Computed values

DFT (r2SCAN) run on FrICl2 (R-3m), Se substituting for I, 1 in 8 finished: length of lattice vector a = 6.441 Å, unit cell dimension c = 12.43 Å, mean distance between the dopant and its 2 nearest neighbours = 2.416 Å, relative change in volume per atom = -0.976 %
hybrid DFT (HSE06) run on IrRuMnNb (F-43m), (110) surface, 4.4 Å slab finished: magnetization M = 1.07 μB per atom
GAM run on CuS (F-43m) finished: V/N = 18.5 A^3/atom; vs experiment: CuS (P63/mmc): volume = 16.96 Å³/atom (295 K, diffraction)
HISS run on Pt₃Ni₃CoFe (C2/m) finished: V/N = 13.6 A^3/atom
PET-OMat-S (machine-learned potential) run on ThPtAl (P-62m), (10-10) surface, 12.5 Å film finished: specific surface energy = 1.32 J/m2
DFT-PBEsol run on PbHgSSe (P3m1) finished: elastic constant C13 = 37.18 GPa, elastic constant C33 = 75.20 GPa, elastic constant C44 = 12.26 GPa, Poisson's ratio (Hill) = 0.361
hybrid DFT (HSE06) run on Bi₂Ni₃Te₂, (001)-oriented film, film thickness ~12 Å, plane indexed on the ordered lattice, Sb replacing the outermost Bi atoms finished: electron work function = 4.76 eV
hybrid DFT (HSE06) run on CdPb₂Te₃ (Immm), (001) surface, 19.9 Å slab (remark: doubtful: it includes the strain energy of another functional's geometry) finished: specific surface energy = 0.30 J/m2
hybrid DFT (HSE06) run on clinopyroxene ZnCaGe₂O₆, (001) surface, 7.9 Å slab finished: calculated band gap Eg = 4.48 eV
M08-SO run on Ag4TiSe4 (I-4), Te substituting for Se, 1 in 20 finished: calculated widest DOS gap near the Fermi level EF = 3.815 eV, calculated ε(lowest unoccupied) − ε(highest occupied) = 3.815 eV
DFT (r2SCAN) run on Al₂In₃N₃P₂ (Cm), point defect V_In⁰ (site 3 of 3), cell size N_atoms = 30 finished: average displacement of first-nearest-neighbor atoms away from the defect site = -0.110 Å, maximum displacement of a host atom from its unrelaxed position = 0.661 Å
DFT-PBEsol run on Cd4ZnSeTe4 (I-4m2) (remark: without LO-TO splitting) finished: top zone-centre optical mode = 182 cm^-1